First-principles data

Compound & Symmetry & Case & Theory & Remark & Result & measured \\
\hline
Ta3NbVN5 & P3m1 & - & r2SCAN-L & - & density of states within about 0.2 eV of the Fermi level 0.053 states/eV per atom & - \\
RuRh$_2$Al$_3$ & P4/mmm & cell parameters taken from RuCo$_2$Al$_3$ & r2SCAN meta-GGA & - & density of states within about 0.2 eV of the Fermi level 0.225 states/eV per atom; Drude plasma energy (mean over directions) 5.357 eV; Drude plasma energy (in the basal plane) 5.521 eV; Drude plasma energy (along c) 5.012 eV; resistivity times mean free path, ρλ (mean over directions) 14.41 10⁻¹⁶ Ω m²; resistivity times mean free path, ρλ (in the basal plane) 12.97 10⁻¹⁶ Ω m² & - \\
Ti4IrCu & P4/mmm & - & GGA-PBEsol & - & density of states within about 0.2 eV of the Fermi level 0.546 states/eV per atom; shear modulus (Hill average) 76.18 GPa; Young's modulus (Hill average) 197.3 GPa; elastic constant C11 272.7 GPa; elastic constant C12 101.6 GPa; elastic constant C13 128.4 GPa & - \\
MoPt$_3$ & P4/mmm & - & r2SCAN meta-GGA & - & density of states within about 0.2 eV of the Fermi level 0.685 states/eV per atom; mean Fermi velocity 6.048 10⁵ m/s; shear modulus (Hill average) 109.4 GPa; Young's modulus (Hill average) 290.0 GPa; elastic constant C11 498.0 GPa; elastic constant C12 130.5 GPa & - \\
YRh2B2 & Fddd & on the lattice of CaRh2B2 & HSE06 hybrid DFT & - & density of states within about 0.2 eV of the Fermi level 0.310 states/eV per atom & - \\
LaNiPdAs$_2$ & I$\bar{4}$m2 & +1.5% (110) biaxial strain, out-of-plane dimension fixed & HSE06 hybrid DFT & - & density of states within about 0.2 eV of the Fermi level 0.280 states/eV per atom; energy relative to the unstrained cell 6.348 meV/atom; mean in-plane stress, positive in tension 3.560 GPa & - \\
Ti$_2$PtNiAl$_2$ & P$\bar{6}$m2 & - & LAK & - & density of states within about 0.2 eV of the Fermi level 0.731 states/eV per atom & - \\
PtTe & R$\bar{3}$m & -2.4% [1$\bar{1}$00] uniaxial strain & DFT-LDA & - & density of states within about 0.2 eV of the Fermi level 0.471 states/eV per atom; mean Fermi velocity 7.847 10⁵ m/s & - \\
Ta$_2$PtTi$_3$ & R$\bar{3}$m & - & WC & - & density of states within about 0.2 eV of the Fermi level 0.702 states/eV per atom & - \\
SrScSb & I4/mmm & - & SG4 & - & density of states within about 0.2 eV of the Fermi level 1.302 states/eV per atom; shear modulus (Hill average) 28.21 GPa; Young's modulus (Hill average) 70.51 GPa; elastic constant C11 82.23 GPa; elastic constant C12 33.48 GPa; elastic constant C13 25.74 GPa & - \\
PdIn & P6$_3$/mmc & - & WC & - & density of states within about 0.2 eV of the Fermi level 0.368 states/eV per atom & - \\
Mg$_3$IrGa$_3$Ge$_2$ & P$\bar{6}$2m & - & mBEEF & doubtful & density of states within about 0.2 eV of the Fermi level 0.348 states/eV per atom & - \\
La2AsSe & P4/mmm & - & LDA+SOC & - & density of states within about 0.2 eV of the Fermi level 0.388 states/eV per atom; mean Fermi velocity 6.557 10⁵ m/s & - \\
Ga3AlBi3As & Pm & - & rVV10 & - & density of states within about 0.2 eV of the Fermi level 0.097 states/eV per atom & - \\
Ba$_2$Cu$_2$CoO$_2$S$_2$ & I4/mmm & - & r2SCAN meta-GGA & - & density of states within about 0.2 eV of the Fermi level 0.235 states/eV per atom; spin polarisation near the Fermi level -76.04 %; largest spin moment on one atom 2.318 μB & ordered moment 4.45 μB (for Co, powder neutron diffraction) \\
Sc$_2$PN & P4/mmm & pressure: 1.5 GPa & MS-PBEl & - & density of states within about 0.2 eV of the Fermi level 0.062 states/eV per atom & - \\